DFT results

1. cubic AsB, pressure: 6 GPa: PBEsol volume 13.0 Å³/atom; vs experimental value: AsB (F-43m) at ambient pressure: volume 13.63 Å³/atom (diffraction)
2. BGa2InP4 (Cm): PBEsol volume 18.9 Å³/atom